Cs<sub>2</sub>CuO<sub>2</sub> (P4<sub>2</sub>/mbc) | r2SCAN+rVV10 | largest atomic magnetic moment 0.58 μ_B | spontaneous magnetization 0.00 T | lowest energy among non-FM spin configurations, referenced to FM -8 meV per magnetic atom
AgAsS<sub>2</sub> (C2/c) | DFT-PBE | atomic volume 21.0 Å^3/atom; vs experiment: AgAsS2 (R-3): volume 21.44 Å³/atom (diffraction)